Computed values

trigonal Pb2NiSe2Te (P3m1, no. 156) by GGA-PBE (remark: doubtful: it includes the strain energy of another functional's geometry) -> ΔEf -0.25 eV atom⁻¹
trigonal CuNiSb2 (P-3m1, no. 164) by GGA-PBE -> crystallographic density Dx 8.079 g cm⁻³, ⟨dNN⟩ 2.608 Å, unit cell dimension a 4.106 Å, c-axis length 5.149 Å, average nearest-neighbor distance at the 8-coordinate Cu site 2.712 Å; vs measured: a = 4.057, c = 5.134 Å (300 K, synchrotron powder XRD)
CuAu-I-type GaAs0.5Sb0.5, biaxial ε∥ = +2.4%, (001) plane by r²SCAN -> strain energy per atom 9.181 meV/atom, mean in-plane stress (negative in compression) 2.295 GPa
orthorhombic MgCdHF3 (Cmcm, no. 63) by SevenNet-0 (machine-learned potential) (remark: without LO-TO splitting) -> ω_max(Γ) 1517 cm-1
cubic Cs3CeBr6 (Fm-3m, no. 225), external pressure of 1.5 GPa by GGA-PBEsol -> maximum local spin moment 0.985 Bohr magnetons
tetragonal BaAuTeF (P4/nmm, no. 129) by PW91 -> orientationally averaged effective hole mass (harmonic average) 0.389 m₀
orthorhombic ordered Sc0.6Al0.4N (Immm, no. 71), +4.5% [100]/[001] shear strain by GGA-PBEsol -> orientationally averaged effective hole mass (harmonic average) 0.410 m₀, strain energy per atom 7.404 meV/atom, shear component of the stress tensor 5.279 GPa
orthorhombic ordered InP0.75As0.25 (Pmm2, no. 25) by PET-MAD-S 1.6 (machine-learned potential) -> volume 26.4 A^3/atom
cubic Li3Ga (Fm-3m, no. 225) by WC -> average DOS within approximately ±0.2 eV of the Fermi level 0.393 states/eV per atom, average Fermi velocity 8.121 10⁵ m/s
trigonal NbHf2C2N (P3m1, no. 156) by r²SCAN -> average DOS within approximately ±0.2 eV of the Fermi level 0.235 states/eV per atom
Pb2ZrSnO6 (Pmm2) by r²SCAN -> volume 14.2 A^3/atom
ordered W0.25Mo0.75O3, 2D sheet, uniaxially strained in-plane by +0.5%, normal to a shortest lattice vector by r²SCAN -> strain energy per atom 0.172 meV/atom, uniaxial stress as force per unit width (positive for tension) 0.999 N/m
trigonal ordered Sn0.75Si1.25C (P3m1, no. 156) by LAK -> average DOS within approximately ±0.4 eV of the Fermi level 0.168 states/eV per atom
hexagonal Pt2Si (P63/mmc, no. 194), external pressure of 10 GPa by GGA-PBE -> unit cell dimension a 4.090 Å, crystallographic density Dx 16.06 g cm⁻³, ⟨dNN⟩ 2.505 Å, mean distance between the Pt site and its first-shell neighbors 2.740 Å; vs measured: Pt2Si (I4/mmm) at ambient pressure: density 16.268 g/cm³ (X-ray)
hexagonal AlB5P6 (P-6m2, no. 187) by PET-OMAD-S (machine-learned potential) (remark: doubtful: it includes the strain energy of another functional's geometry) -> ΔEf 0.37 eV atom⁻¹
Na3Y3Se5S (Cm) by PBE0@PBE -> calculated direct band gap 4.087 eV
VOF (R-3m) by LDA -> calculated Eg 0.58 eV
rhombohedral ordered Na0.5K0.5Ta0.5Nb0.5O3 (R3, no. 146) by LDA (remark: without LO-TO splitting) -> ω_max(Γ) 943 cm-1
rhombohedral CdAl4As4S (R3m, no. 160) by r²SCAN -> volume 23.3 A^3/atom
rhombohedral CuIn (R-3m, no. 166), external pressure of 15 GPa by GGA-PBE -> volume change -14.27 %
cubic ordered Ta0.5Nb0.5C (Fd-3m, no. 227) by GGA-PBE -> crystallographic density Dx 11.02 g cm⁻³, ⟨dNN⟩ 2.234 Å, unit cell dimension a 8.955 Å
orthorhombic SnC3 (Pmm2, no. 25) by PBE+D3(BJ) -> average DOS within approximately ±0.2 eV of the Fermi level 0.136 states/eV per atom
Cd2ZnSe3 (P3m1), -1.5% biaxial strain in the (11-20) plane by GGA-PBEsol -> unit cell dimension a 4.157 Å, c-axis length 20.45 Å, crystallographic density Dx 5.632 g cm⁻³, ⟨dNN⟩ 2.524 Å, shortest bond length from Zn to its first coordination sphere 2.430 Å, longest Zn bond length in the first coordination shell 2.521 Å
monoclinic Sc2Al3BN6 (Cm, no. 8) by GGA-PBE -> volume 10.9 A^3/atom
monoclinic PtTi3GeSi3 (Pm, no. 6), with the lattice vectors of PtNi3GeSi3 by r²SCAN -> density of states at the Fermi energy 0.706 states/eV per atom
orthorhombic Co2TiAg (Pmm2, no. 25) by GGA-PBEsol -> average DOS within approximately ±0.2 eV of the Fermi level 0.938 states/eV per atom, average Fermi velocity 2.314 10⁵ m/s, spin polarization ratio near the Fermi energy -22.99 %, maximum local spin moment 0.968 Bohr magnetons, direction-averaged ωp 3.541 eV, direction-averaged resistivity scaling figure of merit (ρ0λ) 11.06 10⁻¹⁶ Ω m²
trigonal GaAl2PAs2 (P3m1, no. 156), +1.5% [0001] uniaxial strain by GW (G0W0@PBE) -> calculated Eg 1.74 eV
cubic TiPdSi (F-43m, no. 216) by GW (G0W0@PBE) -> calculated Eg 1.03 eV
rhombohedral ordered Ge0.9Si0.1 (R3m, no. 160), biaxial ε∥ = -1.2%, (0001) plane by GGA-PBEsol -> volume 22.1 A^3/atom
wurtzite ZnO by LDA -> volume 11.5 A^3/atom; vs measured: volume 11.80 Å³/atom (diffraction)
monoclinic ordered Si2.5Ge0.5P4 (Pm, no. 6), biaxial ε∥ = -3%, (010) plane by GGA-PBE -> unit cell dimension a 9.319 Å, cell length b 3.647 Å, c-axis length 9.342 Å, crystallographic density Dx 2.776 g cm⁻³, ⟨dNN⟩ 2.223 Å, shortest bond length from Ge to its first coordination sphere 2.295 Å
cubic AuBr (F-43m, no. 216) by PET-OMAD-S (machine-learned potential) -> volume 28.3 A^3/atom; vs measured: AuBr (I41/amd): volume 27.85 Å³/atom (diffraction)